Simulation summary

Nb-Ta compound Nb2Ta [C2/m, monoclinic] / PBEsol / volume: 17.6 A^3/atom
Li-Zr-Rh-Sn compound LiZrRhSn [F-43m, cubic] / PBEsol / volume: 16.3 A^3/atom
Ba-Mg-Cu compound BaMg2Cu2 [I4/mmm, tetragonal], +0.75% uniaxial strain along [001] / HSE06 / calculated band gap: 0.00 eV
Y2ScInN4 [P4/mmm] / HSE06 / E_f: -1.30 eV atom⁻¹
SrGa2Ge2 (strontium gallium germanide) [P-3m1, trigonal] / HSE06 / electronic density of states near the Fermi level (within about 0.2 eV): 0.104 states/eV per atom
fluorite-type PtGa2 [Fm-3m, cubic], +2% uniaxial strain along [001] / SevenNet-0 (machine-learned potential) / energy relative to the unstrained structure: -0.373 meV atom⁻¹ / σ_uniaxial (tensile > 0): -0.234 GPa
BaCrF6 (barium chromium fluoride) [R-3m, rhombohedral], at 12 GPa / HSEsol (remark: doubtful: the run may have ended in a false, metastable or unconverged electronic or spin state) / calculated band gap: 0.00 eV
BaPdGe3 (barium palladium germanide) [Fmm2, orthorhombic] / PBEsol / electronic density of states near the Fermi level (within about 0.4 eV): 0.341 states/eV per atom / highest Γ-point phonon frequency of the simulation cell: 218.6 cm⁻¹
Na2GeMoN4 [I-4, tetragonal] / HSE06 / E_f: -0.31 eV atom⁻¹
V-Mn-Fe-Sn compound VMnFeSn [F-43m, cubic] / optPBE-vdW / calculated band gap: 0.00 eV
KBrF6 [R-3], on the lattice of KClF6 / r2SCAN (remark: without LO-TO splitting) / highest phonon wavenumber at q = 0 (without LO–TO splitting): 567 cm⁻¹; vs experimental value: unstrained KBrF6 (R-3): highest zone-centre phonon = 566 cm⁻¹ (powder, Raman spectroscopy at room temperature)
cotunnite-type lead bromide [Pnma, orthorhombic] / r2SCAN-L / calculated band gap: 3.34 eV; vs experimental value: optical gap = 3.97 eV (8 K, polarized reflectance)
Zr-V-Zn compound Zr2VZn [P4/mmm, tetragonal], on the lattice of Ti2VZn / HISS+SOC / electronic density of states near the Fermi level (within about 0.2 eV): 0.774 states/eV per atom / average vF: 3.896 10⁵ m/s
TaNbSSe3 [P3m1] / rVV10 / volume: 22.3 A^3/atom
Nb-Ti-Mo compound Nb2TiMo3 [Cmm2, orthorhombic] / revTPSS / electronic density of states near the Fermi level (within about 0.2 eV): 1.014 states/eV per atom
Ca3PbF8 (calcium lead fluoride) [Pm-3m, cubic] / HSE06+BSE / binding energy of the first direct exciton: 1.441 eV / energy of the lowest optically active exciton: 5.643 eV / 589 nm refractive index with excitonic contributions included: 1.683